DFT results

compound  space group  system  functional  remark  result  observed
FePtMnNi5  P4/mmm  -  r2SCAN  -  ρ 10.61 g/cm^3; average distance from each atom to its closest neighbor 2.489 Å; lattice constant a 3.623 Å; lattice parameter c 7.143 Å; average distance from the Mn site to its 12 nearest neighbors 2.605 Å  -
Ni3Sb  Pm-3m  -  r2SCAN  without LO-TO splitting  ω_max(Γ) 251 cm-1  -
Ga2AlB2P5  Cm  -  PBEsol  -  bulk modulus 106 GPa  -
ZrCu2Ge  Fm-3m  -  LDA  -  average DOS within approximately ±0.2 eV of the Fermi level 0.382 states/eV per atom; mean Fermi velocity ⟨v_F⟩ 5.337 10⁵ m/s  -
Al5NP4  R3m  -  PET-OMAD-S+D3(BJ) (machine-learned potential)  without LO-TO splitting  ω_max(Γ) 700 cm-1  -
Rb2MoCl4Br2  I4/mmm  -  PBEsol  without LO-TO splitting  ω_max(Γ) 320 cm-1  -
Cd4Se2STe  Pm  -  DSH  -  calculated band-gap energy 1.6 eV  -
WRu4Al3  P4/mmm  -  PET-OMat-S (machine-learned potential)  -  wavenumber of the lowest-lying optical phonon at the Brillouin zone centre (negative if imaginary) 124.6 cm-1  -
Zr3Se4Te2  P3m1  -  HSE06+D3(BJ)  -  formation energy from the elements -1.4 eV/atom  -
KLiPdCl6  P312  -2.4% biaxial strain in the (11-20) plane  r²SCAN+D3(BJ)  -  static k value 6  -
CdSb2  P-3m1  -  PET-MAD-S 1.6 (machine-learned potential)  -  Hill shear modulus 19.29 GPa; isotropic Young's modulus in the Voigt–Reuss–Hill (VRH) scheme 50.25 GPa; C11 74.96 GPa; C12 24.56 GPa; C13 32.72 GPa; C33 54.05 GPa  -
ordered Mg0.5Zn0.5I  P63/mmc  in the MgHgI2 lattice  DD-r²SCANH  -  calculated band-gap energy 3.6 eV  -
Ag3AuSn2  P-3m1  -  PBEsol  -  average DOS within approximately ±0.2 eV of the Fermi level 0.337 states/eV per atom; unscreened plasma energy averaged over polarisation directions 6.770 eV; intraband plasma frequency ω_p (E ∥ ab) 6.624 eV; Drude ħω_p (c-axis component) 7.053 eV; directionally averaged resistivity–mean free path product 11.40 10⁻¹⁶ Ω m²; ab-plane ρ × λ 11.78 10⁻¹⁶ Ω m²  -
α-ThSi2-type LaSi2  I41/amd  -  HSE06  without LO-TO splitting  ω_max(Γ) 452 cm-1  -
SrRhGa  P4/nmm  +1.5% biaxial strain in the (001) plane, other dimensions held  r2SCAN  without LO-TO splitting  ω_max(Γ) 217 cm-1  -
Mg5ZnS2Te4  P3m1  (0001) in-plane biaxial strain of +2.4%  PET-MAD-S 1.6 (machine-learned potential)  -  volume 30 Å^3/atom  -
Sc3MgAg2  P4/mmm  -  PET-MAD-S 1.6 (machine-learned potential)  without LO-TO splitting  ω_max(Γ) 262 cm-1  -
MgNiPtZn  F-43m  -  rMS-RPBEl  -  volume 14 Å^3/atom  -
Mg2CuZnO4  Pmm2  -  rVV10  -  wavenumber of the lowest-lying optical phonon at the Brillouin zone centre (negative if imaginary) 18.16 cm-1  -
Zr2NiGe  P21/m  -  r2SCAN  -  volume 18 Å^3/atom  -
Al5N2AsSb2  R3m  -  PBEsol  -  volume 18 Å^3/atom  -
K2BaSnI6  R3  -  PBEsol  -  volume 47 Å^3/atom  -
Li2ScGaS4  I-4  -  AM05  doubtful  hole effective mass (harmonic mean over directions) 1.637 m_e  -
Al3P2As  P3m1  -  PET-OMAD-S (machine-learned potential)  -  volume 21 Å^3/atom  -
LiBrF6  R-3m  -  HSE06  doubtful: two programs disagree under PBEsol  calculated E_g^dir 4.840 eV  -
ScTiRuFe  F-43m  -  r2SCAN  doubtful  ρ 6.970 g/cm^3; average distance from each atom to its closest neighbor 2.683 Å; lattice constant a 6.197 Å; average distance from the Ti site to its 8 nearest neighbors 2.683 Å  -
Sn2CAs4  Aea2  -  PET-OMat-S (machine-learned potential)  without LO-TO splitting  ω_max(Γ) 1052 cm-1  -
MnP-type PtSi  -  (100) in-plane biaxial strain of -1.5%  mBEEF  -  volume 14 Å^3/atom  unstrained PtSi (Pnma): volume = 14.95 Å³/atom (diffraction)
Nb5Fe  P4/mmm  +1.6% biaxial strain in the (001) plane  PBEsol  -  wavenumber of the lowest-lying optical phonon at the Brillouin zone centre (negative if imaginary) 58.41 cm-1  -
NbRh  P4/mmm  -  HSE06  -  average DOS within approximately ±0.2 eV of the Fermi level 0.686 states/eV per atom; mean Fermi velocity ⟨v_F⟩ 7.193 10⁵ m/s  -
HgSiF6  R-3  on the lattice of HgGeF6  HSE06  -  calculated E_g^dir 5.434 eV  -
Li2TlGaTe4  I-4  +2% axial strain along [001] at fixed cross-section  HSE06  -  calculated E_g^dir 1.696 eV  -